With hybrid DFT (HSE06), we obtain for intermetallic ZrPtCoAl (F-43m) (remark: not the ground state) a formation energy from the elements of -1.06 eV/atom.
With DFT (r2SCAN), we obtain for Al2 In1 N1 P2 (Cm) a lowest zone-centre optic mode frequency (negative when imaginary) of 101.9 cm^-1.
With PET-OMAD-S (machine-learned potential), we obtain for MgCdZnSe3 (magnesium cadmium zinc selenide) (R3m) a V/N of 25.5 A^3/atom.
With vdW-DF3-opt1, we obtain for Ta2NbNi (P4/mmm) a density of electronic states g(E) within roughly 0.2 eV on either side of the Fermi level of 1.016 states/eV per atom and an average Fermi velocity of 3.542 10⁵ m/s.
Calculations on ordered Sc0.5Al0.5N (R-3m) (-2.4% uniaxial deformation along [11-20]) with PET-OMAD-S (machine-learned potential) yield a total energy per atom referenced to zero strain of 7.346 meV atom⁻¹ and an axial stress under uniaxial loading (tensile positive) of -10.61 GPa.
With DFT (PBEsol), we obtain for intermetallic BaAlAu2Zn (I-4m2) an elastic tensor component C33 of 81.55 GPa, an elastic tensor component C44 of 28.26 GPa, an intraband plasma frequency ω_p (isotropic average) of 4.979 eV, a basal-plane Drude plasma energy ħω_p of 5.565 eV, an intraband plasma energy for polarisation parallel to the c axis of 3.524 eV and a directionally averaged resistivity–mean free path product of 13.54 10⁻¹⁶ Ω m².
Calculations on Al2 C1 O1 (R-3m) with PET-OMAD-S+D3(BJ) (machine-learned potential) yield an elastic tensor component C44 of 107.3 GPa, a ν_H of 0.229, a longitudinal sound speed in the polycrystalline material of 10.38 km s⁻¹, a speed of sound (shear waves, polycrystal) of 6.158 km s⁻¹ and a θ_D from the mean sound velocity of 950.7 K.
With DFT (PBEsol), we obtain for cubic CdSe (F-43m) a ν_H of 0.365, a longitudinal sound speed in the polycrystalline material of 3.610 km s⁻¹, a speed of sound (shear waves, polycrystal) of 1.667 km s⁻¹ and a θ_D from the mean sound velocity of 183.6 K. Experimentally, CdSe (P63mc) has a Poisson's ratio of 0.37, a longitudinal speed of sound of 3.68 km/s (polycrystal, 295 K, ultrasonic pulse-echo), a transverse speed of sound of 1.54 km/s (single crystal, 300 K, piezoelectrically active shear mode) and a Debye temperature of 181.7 K (at 0 K).
With DFT (r2SCAN), we obtain for ordered Ba0.5Sr0.5Sc2InGa (Amm2) a V/N of 28.2 A^3/atom.
Calculations on CoPdSn4 (P4/mmm) with PBEsol+DMFT yield a maximum dynamically screened moment of a d shell in the paramagnetic state of 0.157 μ_B, a max. d-shell μ_inst of 1.365 μ_B and a mass enhancement factor of 1.196.
With hybrid DFT (HSE06), we obtain for Pd3CuAu2In6 (R-3) a V/N of 20.9 A^3/atom.
With DFT (r2SCAN), we obtain for intermetallic Hf2WPd (P4/mmm) (remark: without LO-TO splitting) a highest optical phonon frequency at Γ of 170 cm^-1.
Calculations on BaCdO2 (barium cadmium oxide) (R-3m) with DFT (PBEsol) yield a hole conductivity effective mass (directional harmonic mean) of 0.899 m₀, a Hill-averaged shear modulus G_H of 16.64 GPa, an elastic tensor component C11 of 132.1 GPa, an elastic tensor component C12 of 101.1 GPa and an elastic tensor component C13 of 72.25 GPa.
With DFT (r2SCAN), we obtain for Al3 B4 N7 (R3m) (P = 5 GPa) a ΔV/V of -1.758 %.
Calculations on tetragonal PbTiO3 (P4mm) (-1% uniaxial deformation along [100]) with DFT (r2SCAN) yield a volumetric mass density of 7.573 g/cc, an average nearest-neighbor distance of 1.979 Å, a longest O–X distance (X = first-shell neighbor) of 1.980 Å and a mean ε_trans of 0.680 %. Experiment gives unstrained PbTiO3 (P4mm) a density of 7.9 g/cm³ (single crystal).
Calculations on HfRhPtPd (Pmmm) with DFT (PBEsol) (remark: without LO-TO splitting) yield a highest optical phonon frequency at Γ of 209 cm^-1.
Calculations on Rb2ZnF6 (Fm-3m) with vdW-DF-cx (remark: doubtful: a missing or small moment may come from starting with too little spin, or none) yield a calculated band gap E_g of 0.00 eV.
With r²SCAN+SOC, we obtain for Ti10PbSi (C2/m) a formation energy from the elements of -0.16 eV/atom.
With PBEsol+DMFT, we obtain for intermetallic LaYPd2 (P4/mmm) (fixed LaYAg2 cell) a maximum dynamically screened moment of a d shell in the paramagnetic state of 0.018 μ_B, a max. d-shell μ_inst of 0.709 μ_B and a mass enhancement factor of 1.006.
Calculations on rock-salt HfN (Fm-3m) (+0.8% uniaxial strain along [111]) with DFT-LDA yield a density of electronic states g(E) within roughly 0.2 eV on either side of the Fermi level of 0.288 states/eV per atom, an average Fermi velocity of 11.28 10⁵ m/s, a total energy per atom referenced to zero strain of 0.722 meV atom⁻¹ and an axial stress under uniaxial loading (tensile positive) of 2.635 GPa.
With MACE-MPA-0 (machine-learned potential), we obtain for In2 Mg1 O6 Si1 (R-3) a V/N of 10.6 A^3/atom.
With PET-OMat-S (machine-learned potential), we obtain for Ni2GaSi (nickel gallium silicide) (P4/mmm) a compression modulus of 156 GPa.
With DFT (PBEsol), we obtain for intermetallic WMoPtAl (F-43m) a density of electronic states g(E) within roughly 0.2 eV on either side of the Fermi level of 0.769 states/eV per atom, an average Fermi velocity of 3.357 10⁵ m/s, a Hill-averaged shear modulus G_H of 63.23 GPa, a Young's modulus (Voigt–Reuss–Hill average) of 174.7 GPa, an elastic tensor component C11 of 290.3 GPa and an elastic tensor component C12 of 224.4 GPa.
Calculations on 4H-Ag ((0001) in-plane biaxial strain of -2%) with DFT (r2SCAN) yield a density of electronic states g(E) within roughly 0.2 eV on either side of the Fermi level of 0.263 states/eV per atom, an average Fermi velocity of 14.39 10⁵ m/s and a mean in-plane stress σ_∥ (positive = tensile) of -4.024 GPa.